Calculated properties

When Zn substituting for Zr in rock-salt ZrC in Fm-3m (1 in 16) is calculated with GGA-PBEsol, the lattice parameter a is 4.662 angstrom, the average of the 6 shortest interatomic distances from the doping site is 2.380 angstrom and the relative variation of the volume per atom is -0.465 %.

When Au5Zn2Ga2 in C2/m is calculated with GGA-PBEsol, the lattice parameter a is 14.38 angstrom, the b-axis lattice constant is 4.050 angstrom, the lattice constant c is 5.499 angstrom, the density is 13.61 g/cm3, the mean nearest-neighbour (NN) spacing is 2.601 angstrom and the conventional unit cell angle β is 107.1 deg.

We ran r2SCAN meta-GGA on C-site S in tetragonal YC2 (x_S = 10%) and found that its lattice parameter a is 3.758 angstrom, its lattice constant c is 6.298 angstrom, its average nearest-neighbor distance at the doped site is 1.743 angstrom and its relative variation of the volume per atom is 6.288 %.

When B-site Hg in wurtzite BP in No. 186 (1 out of 36) is calculated with r2SCAN meta-GGA, the lattice parameter a is 3.214 angstrom, the lattice constant c is 5.349 angstrom, the average of the 4 shortest interatomic distances from the doping site is 2.316 angstrom and the relative variation of the volume per atom is 2.455 %.

We ran r2SCAN meta-GGA on Al6PAsSb4 in No. 1 and found that its lattice parameter a is 4.226 angstrom, its b-axis lattice constant is 8.471 angstrom and its lattice constant c is 9.411 angstrom.

When La-site Y in LaRu2AlO6 in No. 31 (1 out of 4) is calculated with GGA-PBEsol, the lattice parameter a is 7.536 angstrom, the b-axis lattice constant is 5.523 angstrom, the lattice constant c is 5.119 angstrom, the average of the 8 shortest interatomic distances from the doping site is 2.398 angstrom and the relative variation of the volume per atom is -1.113 %.

When In-site Mg in InGa2AlAs4 in No. 111 (1 out of 4) is calculated with r2SCAN meta-GGA, the lattice parameter a is 5.766 angstrom, the lattice constant c is 5.776 angstrom, the average of the 4 shortest interatomic distances from the doping site is 2.549 angstrom and the relative variation of the volume per atom is -0.533 %.

We ran HSE06 hybrid DFT on full-Heusler Sr2AuBi and found that its lattice parameter a is 7.989 angstrom, its density is 7.571 g/cm3, its mean nearest-neighbour (NN) spacing is 3.459 angstrom and its minimum nearest-neighbour distance is 3.459 angstrom.

When Zn-site In in ZnIr2Te4 in No. 141 (1 out of 4) is calculated with r2SCAN meta-GGA, the lattice parameter a is 8.022 angstrom, the lattice constant c is 11.36 angstrom, the average of the 4 shortest interatomic distances from the doping site is 2.856 angstrom and the relative variation of the volume per atom is 2.692 %.

We ran r2SCAN meta-GGA on HfNb3WC5 in No. 160 and found that its lattice parameter a is 3.177 angstrom and its lattice constant c is 38.73 angstrom.

When Pb2GeBr6 in No. 162 is calculated with r²SCAN+rVV10, the lattice parameter a is 7.377 angstrom, the lattice constant c is 6.367 angstrom, the density is 5.349 g/cm3, the mean nearest-neighbour (NN) spacing is 2.879 angstrom and the average distance d_avg from Pb to the 6 nearest atoms is 3.035 angstrom.

We ran GGA-PBEsol on In2GeTe6 in No. 15 and found that its lattice parameter a is 14.33 angstrom, its b-axis lattice constant is 13.38 angstrom, its lattice constant c is 8.200 angstrom, its density is 5.203 g/cm3, its mean nearest-neighbour (NN) spacing is 2.677 angstrom and its conventional unit cell angle β is 119.9 deg.

We ran r2SCAN meta-GGA on Al-site Ge (next to 6 Al, 2 Pt and 6 Ru) in Ru3PtAl4 in No. 47 (1 out of 16) and found that its lattice parameter a is 3.042 angstrom, its b-axis lattice constant is 4.189 angstrom, its lattice constant c is 8.442 angstrom, its average of the 14 shortest interatomic distances from the doping site is 2.775 angstrom and its relative variation of the volume per atom is 0.116 %.

We ran r2SCAN meta-GGA on As substituting for Te (site 1 of 2) in BaCu2Te2 in Pnma (1 in 16) and found that its lattice parameter a is 10.13 angstrom, its b-axis lattice constant is 4.426 angstrom, its lattice constant c is 11.41 angstrom, its average of the 4 shortest interatomic distances from the doping site is 2.405 angstrom and its relative variation of the volume per atom is -1.096 %.

When La-site Hf in LaIrH6 in No. 166 (1 out of 4) is calculated with GGA-PBEsol, the lattice parameter a is 4.496 angstrom, the lattice constant c is 11.58 angstrom, the average of the 12 shortest interatomic distances from the doping site is 2.296 angstrom and the relative variation of the volume per atom is -5.678 %.

When HfMoCr4 in F-43m is calculated with r2SCAN meta-GGA, the lattice parameter a is 6.909 angstrom.

We ran GGA-PBEsol on Te-site Cd (site 1 of 5) in Ga7Te10 in No. 155 (1 out of 20) and found that its lattice parameter a is 14.18 angstrom, its lattice constant c is 17.52 angstrom, its average of the 3 shortest interatomic distances from the doping site is 2.723 angstrom and its relative variation of the volume per atom is -2.766 %.

When Y-site Ca (next to 1 Sc, 8 Y and 4 Zn) in Y2ScZn in No. 99 (1 out of 16) is calculated with r2SCAN meta-GGA, the lattice parameter a is 3.469 angstrom, the lattice constant c is 8.669 angstrom, the average of the 13 shortest interatomic distances from the doping site is 3.452 angstrom and the relative variation of the volume per atom is 0.373 %.

In the lab, CaZrSi2O7 (C2) shows a = 6.852 Å (single crystal, single-crystal X-ray diffraction, on the paper's own axes) and a density of 3.62 g/cm³ (gittinsite, calculated from X-ray cell). We ran r2SCAN meta-GGA on gittinsite (CaZrSi2O7) and found that its lattice parameter a is 6.863 angstrom, its b-axis lattice constant is 8.687 angstrom, its lattice constant c is 4.693 angstrom, its density is 3.627 g/cm3, its mean nearest-neighbour (NN) spacing is 1.727 angstrom and its conventional unit cell angle β is 101.5 deg.

We ran r2SCAN meta-GGA on Ag substituting for Ru (13-fold site) in Ti2Ta2NbRu5 in P4/mmm (1 in 20) and found that its lattice parameter a is 3.073 angstrom, its lattice constant c is 16.30 angstrom and its relative variation of the volume per atom is 0.555 %.

When Y-site Nb in perovskite YScO3 (x_Nb = 12.5%) is calculated with HSE06 hybrid DFT, the lattice parameter a is 5.673 angstrom, the b-axis lattice constant is 7.933 angstrom, the lattice constant c is 5.389 angstrom, the average of the 6 shortest interatomic distances from the doping site is 2.231 angstrom and the relative variation of the volume per atom is -0.584 %.

We ran r2SCAN meta-GGA on Cr-site Mn in CrPt2Ni in No. 123 (1 out of 8) and found that its lattice parameter a is 3.850 angstrom, its lattice constant c is 3.689 angstrom, its average of the 12 shortest interatomic distances from the doping site is 2.690 angstrom and its relative variation of the volume per atom is 0.062 %.

We ran r2SCAN meta-GGA on Cs2NaFeCl6 in No. 139 and found that its lattice parameter a is 7.328 angstrom and its lattice constant c is 10.36 angstrom.

We ran r2SCAN meta-GGA on N-site P (site 7 of 7) in Ga3Al4N7 in No. 160 (x_P = 14.3%) and found that its lattice parameter a is 3.200 angstrom, its lattice constant c is 56.17 angstrom, its average of the 4 shortest interatomic distances from the doping site is 2.244 angstrom and its relative variation of the volume per atom is 9.484 %.